Computed values

At the GGA-PBE level, HfNbTi$_2$O$_8$ (space group Pmmm, orthorhombic) (-2% biaxial strain in the (100) plane) shows a computed band gap of 0.00 eV.
As measured, SrS (Fm-3m) has a zone-centre TO phonon of 194 cm⁻¹ (NaCl type). According to GGA-PBE, rock-salt strontium monosulfide (space group Fm$\bar{3}$m, cubic) (remark: without LO-TO splitting) has a highest optical phonon frequency at Γ of 173 cm⁻¹.
According to MACE-MPA-0+D3(BJ) (machine-learned potential), ordered Mg$_{0.375}$Cd$_{0.125}$Zn$_{0.5}$O (space group Pm, monoclinic) (+1.5% biaxial strain in the (001) plane) has an average volume per atom of 12.7 A^3/atom.
At the r²SCAN level, Pb3Ti2SnO9 (space group P4/mmm) (at 12 GPa) (remark: doubtful) shows a hole eff. mass (directional harmonic avg.) of 0.472 m_e.
According to CHGNet 0.3.0 (machine-learned potential), ordered Zr$_{0.5}$Ti$_{0.5}$N (space group R$\bar{3}$m, rhombohedral) (+2% biaxial strain in the (0001) plane) has a strain energy of 4.957 meV per atom and a mean biaxial stress (tension positive) of 3.802 GPa.
According to GGA-PBE, CuCo$_2$Ni (space group Pmm2, orthorhombic) (+3.38% shear strain between [100] and [001]) (remark: doubtful) has a stress in shear of 2.417 GPa.
Experiment gives BiTaO4 (Pnna) a volume of 13.72 Å³/atom (diffraction). According to GGA-PBEsol, bismuth orthotantalate (BiTaO$_4$) (space group Cmmm, orthorhombic) has an average volume per atom of 14.1 A^3/atom.
According to r²SCAN, W$_4$TiN$_5$ (space group I4/m, tetragonal) (at 3 GPa) has a density of states within about 0.2 eV of the Fermi energy of 0.460 states/eV per atom.
According to LDA, manganous sulfide (MnS) (space group P6$_3$/mmc, hexagonal) (at 5 GPa) (remark: doubtful) has a density of states within about 0.2 eV of the Fermi energy of 0.177 states/eV per atom.
At the LDA level, ordered GaTe$_{0.5}$S$_{0.5}$ (space group Fmmm, orthorhombic) (remark: doubtful: it includes the strain energy of another functional's geometry) shows a ΔH$_f$ of -0.31 eV per atom.
At the GGA-PBE level, TaNiAl$_2$ (space group I$\bar{4}$m2, tetragonal) shows an average volume per atom of 14.8 A^3/atom.
According to GGA-PBEsol, PdPtSn2 (space group Pmn21) (+4.5% shear strain between [010] and [100]) has a computed band gap of 0.00 eV.
According to GFN1-xTB (tight binding), InB$_3$N$_2$As$_2$ (space group R3m, rhombohedral) has an average volume per atom of 12.1 A^3/atom.
According to PET-OMAD-S (machine-learned potential), ordered Na$_{0.75}$Li$_{0.25}$I (space group P$\bar{4}$3m, cubic) has a lowest zone-center optical phonon frequency (negative if imaginary) of 21.23 cm⁻¹.
According to GGA-PBEsol, LaYO3 (space group P-3m1) has a unit-cell edge length a of 3.776 Å, a c-axis lattice parameter of 11.82 Å, a volumetric mass density of 6.272 g/cm^3 and a mean nearest-neighbour (NN) spacing of 2.333 Å.
According to GGA-PBEsol, Pb$_2$Hg$_3$SeTe$_4$ (space group Imm2, orthorhombic) has a computed band gap of 0.42 eV.
At the GGA-PBE level, Sr$_2$H$_2$ClBr (space group P4mm, tetragonal) shows a hole eff. mass (directional harmonic avg.) of 0.822 m_e.
At the GGA-PBE level, BaFe$_2$ZrO$_6$ (space group R3, rhombohedral) shows an average volume per atom of 12.7 A^3/atom.
At the GGA-PBEsol level, AgIn (space group P-6m2) (-2% biaxial strain in the (11-20) plane) shows an average volume per atom of 19.7 A^3/atom.
According to GGA-PBEsol, ordered Sn$_{0.5}$Ge$_{1.5}$SiN$_4$ (space group Imm2, orthorhombic) has an average volume per atom of 10.0 A^3/atom.
In experiments on unstrained SiC (3C, F-43m), the smallest direct gap is 6.0 eV (298 K). At the GGA-PBEsol level, 8H-carborundum (space group P6$_3$mc, hexagonal) (+1.6% biaxial strain in the (10-10) plane, other dimensions held) shows a computed E$_g$ (direct) of 2.725 eV.
At the r²SCAN level, YPaO$_4$ (space group I4$_1$/amd, tetragonal) (+1.5% biaxial strain in the (001) plane) shows a static dielectric constant κ of 24.2.
According to GGA-PBE, CdZnSSe (space group P3m1) (+1% biaxial strain in the (0001) plane) has a strain energy of 1.247 meV per atom and a mean biaxial stress (tension positive) of 0.903 GPa.
At the LDA level, Zr$_2$NbCN$_2$ (space group Cm, monoclinic) (Cm order with 44% unlike pairs) (remark: doubtful: the average over energy may be far from the value at the Fermi level itself, and can even change the other way) shows a density of states within about 0.4 eV of the Fermi energy of 0.468 states/eV per atom.